DFT results

compound; symmetry; system; theory; remark; result; experiment
Pd3Nb2S8; Pbam; on the lattice of Pd3Nb2Se8; optB88-vdW; doubtful: a control may not isolate what it is meant to, or may not be quite as described; direction-averaged hole mass mh (harmonic mean) 0.953 m_0; -
tetragonal Ca₂Cu₆P₅; I4/mmm, No. 139; -1% biaxial strain in the (001) plane; DFT (PBE); -; mean atomic volume 15.1 Å³ per atom; -
W2ReO9; P-3m1; -; DFT (PBEsol); -; "crystal density 7.071 g/cm3; average nearest-neighbor distance 1.886 Å; a-axis length 5.367 Å; c-axis lattice parameter 6.569 Å"; -
hexagonal SrPtSb; P6̄m2, No. 187; -0.75% biaxial strain in the (0001) plane; PET-OMat-S (machine-learned potential); -; wavenumber of the lowest-lying optical phonon at the Brillouin zone centre (negative if imaginary) 40.54 cm⁻¹; -
CdFeSe2; Cm; -; DFT (PBEsol); -; mean atomic volume 24.2 Å³ per atom; -
orthorhombic Hf₅Zr₅Pt₆; Amm2, No. 38; +1% biaxial strain in the (001) plane; r2SCAN meta-GGA; -; mean atomic volume 19.7 Å³ per atom; -
orthorhombic InAlN₂; Pmn2₁, No. 31; -; DFT (PBEsol); -; "crystal density 5.536 g/cm3; average nearest-neighbor distance 1.948 Å; a-axis length 3.296 Å; unit-cell edge length b 5.844 Å; c-axis lattice parameter 5.289 Å; average In-site bond length (4 nearest neighbors) 2.138 Å"; -
monoclinic Ni₃Cu₃Sn₂; Pm, No. 6; -2% uniaxial strain along [100]; r2SCAN meta-GGA; -; mean atomic volume 13.1 Å³ per atom; -
tetragonal CrFe₄B₂Si; I4/mcm, No. 140; -; DFT (PBE); -; magnetization M 0.77 μB per atom; -
gallium monosulfide; -; ultrathin sheet, +1% uniaxial strain in its plane, at right angles to a shortest lattice vector; PBE+D3(BJ); -; ionization potential (IP) 6.23 eV; -
PtNiGe2; Pmc21; -1.2% uniaxial strain along [010]; DFT (PBEsol); -; "electronic DOS in a window of about ±0.2 eV centered on the Fermi energy 0.268 states/eV per atom; strain energy per atom 1.006 meV per atom; axial stress under uniaxial loading (tensile positive) -1.734 GPa"; -
TiAg3; Pm-3m; -; SevenNet-0 (machine-learned potential); -; mean atomic volume 17.6 Å³ per atom; -
monoclinic CdHg₅S₆; Pm, No. 6; -; DFT (PBE); without LO-TO splitting; top zone-centre optical mode 267 cm⁻¹; -
tetragonal TaNbRu₂; P4/mmm, No. 123; +1.5% biaxial strain in the (001) plane; DFT (PBEsol); -; "electronic DOS in a window of about ±0.2 eV centered on the Fermi energy 0.921 states/eV per atom; half-trace of the in-plane stress tensor (compression negative) 4.885 GPa"; -
monoclinic Cu₂ScAlO₄; C2/m, No. 12; +1% uniaxial strain along [010]; PET-OMat-S+D3(BJ) (machine-learned potential); -; "strain energy per atom 0.688 meV per atom; axial stress under uniaxial loading (tensile positive) 1.923 GPa"; -
orthorhombic Sr₂HfTiO₆; Pmm2, No. 25; -; SevenNet-l3i5 (machine-learned potential); without LO-TO splitting; top zone-centre optical mode 741 cm⁻¹; -
A-type yttrium sesquioxide; P3̄m1, No. 164; -; GW (G0W0@PBE); -; calculated lowest direct band-gap energy E_dir 6.289 eV; Y2O3 (Ia-3): band gap 5.8 eV
monoclinic PtPdGe₂; P2₁, No. 4; -; DFT (PBE); -; electronic DOS in a window of about ±0.2 eV centered on the Fermi energy 0.296 states/eV per atom; -
tetragonal WPt; P4/mmm, No. 123; -4.5% uniaxial strain along [110]; DFT (PBE); -; "electronic DOS in a window of about ±0.2 eV centered on the Fermi energy 0.706 states/eV per atom; Fermi velocity averaged over the Fermi surface 4.648 10⁵ m/s; strain energy per atom 19.57 meV per atom; axial stress under uniaxial loading (tensile positive) -8.264 GPa"; -
trigonal InGa₃N₄; P3m1, No. 156; -; DFT (PBE); -; "Voigt–Reuss–Hill shear modulus 83.72 GPa; E_Hill 212.6 GPa; stiffness matrix element C11 271.0 GPa; stiffness matrix element C12 99.75 GPa; stiffness matrix element C13 80.87 GPa"; -
orthorhombic NiAg; Cmmm, No. 65; -; MACE-MPA-0 (machine-learned potential); -; mean atomic volume 14.7 Å³ per atom; -
tetragonal Pb₂HfZrO₆; P4/mmm, No. 123; -; HSE06@PBE; doubtful: the step to a band edge, which was taken from another method's bands, may not hold here; calculated energy gap 3.51 eV; -
L10 NiFe; -; started as P4/mmm; DFT (PBEsol); -; mean atomic volume 10.7 Å³ per atom; volume 11.49 Å³/atom (diffraction)
InGaSSe; -; ultrathin sheet, +1.5% biaxial strain in its plane; DFT (PBEsol); -; conduction band minimum below the vacuum level 4.55 eV; -